Simulation summary

At the r2SCAN level, ordered Ba0.5Sr0.5Bi5 (space group C2/m, no. 12) (remark: doubtful: it relaxed to a cell whose proportions differ from the given one's by over 8%) shows an average volume per atom of 35.6 Å³/atom.
According to vdW-DF-cx, Hg3BeS2Se2 (space group Fmm2, no. 42) has an average volume per atom of 23.9 Å³/atom.
At the HSE06 level, Sc3NiGa3Ge2 (space group P-62m) shows an average volume per atom of 16.8 Å³/atom.
At the PET-OMAD-S (machine-learned potential) level, Pb2CdSnTe4 (space group P4mm) (-0.8% biaxial strain in the (110) plane) shows an average volume per atom of 30.8 Å³/atom.
At the r2SCAN level, NbZrSiC (space group P-6m2, no. 187) shows an average volume per atom of 15.0 Å³/atom.
At the HSE06 level, Al2Ta2Ti (space group P4/mbm, no. 127) shows an average volume per atom of 16.7 Å³/atom.
At the AM05 level, low cristobalite (SiO2) (under uniaxial strain of +3% in the [001] direction) shows an average volume per atom of 16.1 Å³/atom. In experiments on unstrained SiO2 (P41212), the volume is 14.40 Å³/atom (338 K, diffraction).
At the PET-OMat-S (machine-learned potential) level, NiWB (space group Cmcm, no. 63) shows an average volume per atom of 10.6 Å³/atom.
According to r2SCAN0, ordered AlP0.6As0.2Sb0.2 (space group R3m, no. 160) has an average volume per atom of 22.4 Å³/atom.
According to HSE06, Ga5InP5Sb (space group P3m1, no. 156) (under biaxial strain of +1.2% in the (0001) plane) has an average volume per atom of 23.0 Å³/atom.
At the PET-OMat-S (machine-learned potential) level, HfNi6Sn (space group P4/mmm) shows an average volume per atom of 12.9 Å³/atom.
At the rev-vdW-DF2 level, LaB2C2 (space group I4/mcm, no. 140) shows an average volume per atom of 11.5 Å³/atom. Experiment gives LaB2C2 (P4/mbm) a volume of 11.55 Å³/atom (diffraction).
According to PBEsol, PtAgNaF6 (space group P312, no. 149) has an average volume per atom of 15.3 Å³/atom.
At the MACE-MPA-0 (machine-learned potential) level, Hf2MgO5 (space group Cmcm, no. 63) shows an average volume per atom of 13.6 Å³/atom.
At the PBEsol level, SnHgCuAgS4 (space group I-4, no. 82) (under biaxial strain of +1% in the (100) plane) shows an average volume per atom of 22.4 Å³/atom.
At the HSE06 level, B2 RhAl (space group Pm-3m) (-2% uniaxial strain along [110]) shows an average volume per atom of 13.0 Å³/atom.
At the HSE06 level, Al2ZnGeO6 (space group R3) shows an average volume per atom of 9.1 Å³/atom.
At the PBEsol level, CuCaTeF (space group P4/nmm, no. 129) (under biaxial strain of -0.75% in the (001) plane) shows an average volume per atom of 18.2 Å³/atom.
At the PET-OMAD-S (machine-learned potential) level, GaAl2As2Sb (space group Imm2) (+2.4% biaxial strain in the (010) plane) shows an average volume per atom of 25.6 Å³/atom.
According to r2SCAN, BiZnCsF6 (space group P312, no. 149) has an average volume per atom of 20.9 Å³/atom.
According to r2SCAN, 4H-ZnS (space group P63mc) (-1% uniaxial strain along [0001]) has an average volume per atom of 19.5 Å³/atom. When unstrained ZnS (4-layer polytype, P63mc) is measured, the volume is 19.81 Å³/atom (diffraction).
According to r2SCAN, LiBa2NS (space group P4/mmm) has an average volume per atom of 24.0 Å³/atom.
At the r2SCAN+SOC level, Mo2Si (space group I4/mcm, no. 140) shows an average volume per atom of 14.4 Å³/atom.
At the r2SCAN+rVV10 level, CrS (space group P63/mmc) (remark: not the ground state) shows an average volume per atom of 16.4 Å³/atom. In the lab, CrS (P63/mmc) shows a volume of 14.81 Å³/atom (diffraction).